First-principles data

Ag3Au5 in Cmmm | r²SCAN | calculated band gap 0.00 eV
ScHfAu6 in C2/m | r²SCAN | calculated band gap 0.00 eV
RbPuSnCl6 in P312 | r²SCAN+U | calculated band gap 2.05 eV
half-Heusler HfCoBi in F-43m | HSE06 | calculated band gap 1.22 eV
AgAuTe2 in P4/mmm | HSE06 | calculated band gap 0.00 eV
SrGa12O19 magnetoplumbite | HSE06 | calculated band gap 3.99 eV
KZn(HSO4)(SO4)·2H2O in P1 | HSE06 | calculated band gap 6.97 eV
SrCaMg2F8 in I-4 | HSE06 | calculated band gap 9.15 eV
La6Sn2GeTe3 in C2/m | HSE06 | calculated band gap 0.00 eV
Rb2AgInCl6 in R-3 | r²SCAN+rVV10 | calculated band gap 1.78 eV
BaPdPtSn in R3m | HSE06 | calculated band gap 0.00 eV
PdPtAgSb in F-43m | r²SCAN | calculated band gap 0.00 eV
Mn2Ti3V(PO4)6 in P1 | HSE06 | calculated band gap 1.65 eV
K2BiO3 in C2/m | HSE06 | calculated band gap 0.00 eV
RbBePO4 in Pna21 | HSE06 | calculated band gap 7.08 eV
ScNiRhSi2 in I-4m2 | HSE06 | calculated band gap 0.00 eV
AgCuGeF6 in P-31c | HSE06 | calculated band gap 1.90 eV
MgSb2H4F16 in P-1 | HSE06 | calculated band gap 7.54 eV
fcc K | r²SCAN | calculated band gap 0.00 eV [experimental value: K (bcc, Im-3m): band gap = 0 eV (a metal, no gap)]
TaTe2Cl6 in P-1 | HSE06 | calculated band gap 1.27 eV
Ba3Rh2In in P21/c | r²SCAN | calculated band gap 0.00 eV
CsAu(N3)4 in C2/c | HSE06 | calculated band gap 2.65 eV
CoPtO2 in R-3m | HSE06 | calculated band gap 0.00 eV [experimental value: band gap = 0 eV (delafossite 3R, metallic, no gap)]
RbCeO(AsO4) in C2/c | HSE06 | calculated band gap 3.95 eV
CoSb2O4 in P42/m | HSE06 | calculated band gap 3.01 eV
C17H15BrO4 in P-1 | HSE06 | calculated band gap 4.62 eV
BaInF5 in C2/c | HSE06 | calculated band gap 7.26 eV
C14H13N3O4S2 in P-1 | r²SCAN+rVV10 | calculated band gap 2.14 eV
Sn(BF4)F in Cc | HSE06 | calculated band gap 5.86 eV
C7H6Cl2O3S in P-1 | HSE06 | calculated band gap 3.60 eV
Ca15NiIr4O24 in C2 | r²SCAN+U | calculated band gap 0.00 eV
BiCu3Se4 in I-42m | HSE06 | calculated band gap 0.00 eV